Computed values

Crystal & Symmetry & System & Method & Remark & Result & observed \\
\hline
Ba3 Ca3 Li8 N12 Si4 & C2, No. 5 & - & PBEsol ΔSCF, scaled to measurement & - & estimated lowest 4f→5d absorption energy of Ce³⁺ 2.30 eV & - \\
TaW5TcO21 & P21 & no spin & DFT (r2SCAN) & - & ΔEf -2.24 eV per atom & - \\
Co1 O6 Sr2 Ta1 & Cm, No. 8 & - & hybrid DFT (HSE06) & - & theoretical lowest direct bandgap 2.96 eV; theoretical energy gap including spin-orbit interaction 2.96 eV & - \\
Bi7 Te5 & P-3m1, No. 164 & - & r2SCAN+D4 & - & bulk modulus 34 GPa & - \\
Ag1 Ge4 Lu7 O20 & P21/c, No. 14 & - & DFT (r2SCAN) & - & average volume per atom 13.3 Å³/atom & - \\
Ca2 La1 O7 V2 & Cmc21, No. 36 & (100) slab, slab: large & DFT (r2SCAN) & - & E_ads(H) from r2SCAN 0.04 eV & - \\
In2 Se3 & R3m, No. 160 & - & the study of doping limits (r2SCAN+rVV10, against HSE06's band edges) & - & p-type doping limit above the VBM 0.34 eV; n-type Fermi-level limit below EC -0.53 eV & - \\
Ca3 Mg1 Sn1 Te5 & R-3m, No. 166 & - & r2SCAN+rVV10 & - & bulk modulus 44 GPa & - \\
spinel CdCr2Se4 & - & (110) slab & DFT (r2SCAN) & may be polar & surface energy 0.75 J/m² & - \\
Ca1 Co4 Cu3 O12 & Im-3, No. 204 & neutral vacancy on the O sublattice & DFT (r2SCAN) & - & net magnetic moment of the vacancy supercell relative to the pristine supercell 4.06 Bohr magnetons & - \\
paralstonite BaCa(CO3)2 & - & - & PBEsol ΔSCF, scaled to measurement & - & estimated lowest 4f→5d absorption energy of Ce³⁺ 3.54 eV & - \\
In5 Te1 & Cm, No. 8 & - & DFT (r2SCAN) & - & ΔEf -0.09 eV per atom & - \\
Cu3 O4 & P-1, No. 2 & - & DFT (r2SCAN) & - & bulk modulus 77 GPa & - \\
N3 Re1 Ta4 & Amm2, No. 38 & (102) slab & DFT (r2SCAN) & - & surface energy 2.74 J/m² & - \\
Mg1 Se5 Sn2 & P2/c, No. 13 & - & hybrid DFT (HSE06) & - & theoretical lowest direct bandgap 0.96 eV & - \\
WFeGe & F-43m & (110) surface, no spin & DFT (r2SCAN) & - & surface energy 2.94 J/m² & - \\
Heusler Ni2NbSn & - & - & DFT (r2SCAN) & - & crystal density 9.40 g/cm^3; E_hull (compound itself excluded from the hull) 88 meV/atom; E_coh per atom 4.95 eV per atom; electronic DOS g(EF) 0.51 per eV per atom & density = 9.34 g/cm³ (AlCu2Mn type, powder, X-ray density) \\
anticotunnite Li2O & - & - & DFT (r2SCAN) & - & average volume per atom 7.6 Å³/atom & Li2O (Fm-3m): volume = 8.19 Å³/atom (diffraction) \\
P1 Sc1 Se1 & Pnma, No. 62 & - & DFT (r2SCAN) & - & modulus of elasticity in shear 52 GPa; Young's modulus (Y) 129 GPa & - \\
O3 Rb1 Re1 S1 & P21/c, No. 14 & - & DFT (r2SCAN) & - & average volume per atom 21.9 Å³/atom & volume = 21.66 Å³/atom (diffraction) \\
N2 Ti1 Zn1 & P-4m2, No. 115 & - & DFT (r2SCAN) & - & ΔEf -1.04 eV per atom & - \\
Co1 Ge1 Mg1 Mn1 O6 & R3, No. 146 & - & hybrid DFT (HSE06) & - & net magnetic moment μ 0.00 μ_B/atom & - \\
Hf2 N6 Zr3 & P-3m1, No. 164 & (0001) slab & DFT (r2SCAN) & - & surface energy 0.68 J/m² & - \\
Cu47 Ge6 Ni1 & Pm, No. 6 & (001) slab & DFT (r2SCAN) & - & r2SCAN molecular adsorption energy of H2O -0.62 eV & - \\
TaAsS2 & P-3m1 & - & DFT (r2SCAN) & - & modulus of elasticity in shear 23 GPa; Young's modulus (Y) 56 GPa & - \\
Cd8Al11Sn8As27 & I-4m2 & - & r2SCAN+rVV10 & - & net magnetic moment μ 0.00 μ_B/atom & - \\
Sr5O4 & C2/m & - & r2SCAN+rVV10 & - & ΔEf -2.61 eV per atom & - \\
Ag1 Cl4 Nd1 & P4/nbm, No. 125 & (101) slab & r2SCAN+rVV10 & perhaps lowered by a distortion & surface energy 0.37 J/m² & - \\
Cu1 Hf4 Pd1 & P4/mmm, No. 123 & - & r2SCAN+rVV10 & - & average volume per atom 18.6 Å³/atom & - \\
Ge3 Nb8 Si1 Te16 & P-1, No. 2 & - & hybrid DFT (HSE06) & - & theoretical band gap Eg 0.22 eV & - \\
O48 Ti21 W2 & P2/m, No. 10 & - & r2SCAN+U & - & ΔEf -3.14 eV per atom & - \\
Pr2SnS5 & Pbam & elements: metals & DFT (r2SCAN) & - & ΔE for the lowest-energy site swap of two unlike atoms 1.84 eV & - \\